DFT results

Calculations on Cd5STe4 (R3m) with GGA-PBE yield an E_f of -0.46 eV per atom.

With GGA-PBE, we obtain for barium strontium zirconium oxide (BaSrZr2O6) (P4/mmm, #123) (remark: doubtful: it includes the strain energy of another functional's geometry) an E_f of -3.27 eV per atom.

With GGA-PBE, we obtain for AuAlSb4O12 (P2/m) an E_f of -1.22 eV per atom.

With r²SCAN, we obtain for Nb4CN3 (P3m1, #156) (ordered P3m1 structure with 25% unlike-atom pairs) an E_f of -0.99 eV per atom.

Calculations on intermetallic RhCu (P-6m2, #187) with r²SCAN yield an E_f of 0.09 eV per atom.

Calculations on KTiPI (R3m, #160) with r²SCAN (remark: doubtful: it includes the strain energy of another functional's geometry) yield an E_f of -0.95 eV per atom.

Calculations on rhenium nickel arsenide (ReNiAs) (F-43m, #216) with MACE-MPA-0 (machine-learned potential) yield an E_f of 0.70 eV per atom.

With r²SCAN, we obtain for Na6SbBi (P-6m2, #187) an E_f of -0.54 eV per atom.

Calculations on ordered Si0.5Ge0.5O2 (P1, #1) (ordered P1 structure with 50% unlike-atom pairs) with SCAN (remark: doubtful: it includes the strain energy of another functional's geometry) yield an E_f of -2.39 eV per atom.

Calculations on Ni2Cu3Ag3 (P-6m2) with GGA-PBE yield an E_f of 0.27 eV per atom.

With PET-MAD-S 1.6 (machine-learned potential), we obtain for In3P2Sb (C222_1, #20) an E_f of -0.29 eV per atom.

Calculations on zirconium titanium niobium oxide (ZrTi2NbO8) (P-1, #2) with r²SCAN+rVV10 (remark: doubtful: it includes the strain energy of another functional's geometry) yield an E_f of -3.29 eV per atom.

Calculations on InGaAs2 (P3m1) with GGA-PBEsol (remark: doubtful: it includes the strain energy of another functional's geometry) yield an E_f of -0.23 eV per atom.

With GGA-PBEsol, we obtain for barium zirconium niobium oxide (Ba3ZrNb2O9) (P4/mmm, #123) an E_f of -3.11 eV per atom.

Calculations on intermetallic LaAl6 (Pm-3m, #221) with GGA-PBEsol yield an E_f of 0.62 eV per atom.

With GGA-PBE, we obtain for CuSeS (Pca2_1, #29) an E_f of -0.08 eV per atom.

With MACE-MPA-0 (machine-learned potential), we obtain for lead hafnium tin oxide (Pb3HfSnO7) (I4mm, #107) an E_f of -1.94 eV per atom.

With PBE+U, we obtain for Cs3Mn2O2F7 (C2/c, #15) an E_f of -2.55 eV per atom.

With PBE+D3(BJ), we obtain for NiZnNBr (R3m, #160) (remark: not the ground state) an E_f of 0.16 eV per atom.

Calculations on intermetallic YCr2Ga3 (P6/mmm, #191) with GGA-PBE yield an E_f of -0.18 eV per atom.

Calculations on beta-Si3N4 (initial structure: P63/m) with PET-MAD-S 1.6 (machine-learned potential) yield an E_f of -1.30 eV per atom. Experimentally, Si3N4 (P63/m) has a formation enthalpy of -828 kJ/mol, or -1.226 eV/atom (powder, 298.15 K, fluorine combustion calorimetry).

With GGA-PBEsol, we obtain for LiBr2F (P4/mmm, #123) an E_f of -1.20 eV per atom.

With MACE-MPA-0 (machine-learned potential), we obtain for cobalt silicide (CoSi) (F-43m, #216) an E_f of 0.37 eV per atom. Measurements on CoSi (FeSi type, P213) find a formation enthalpy of -24 kcal/mol.

Calculations on AlB2As3 (Fmm2, #42) with rev-vdW-DF2 yield an E_f of 0.43 eV per atom.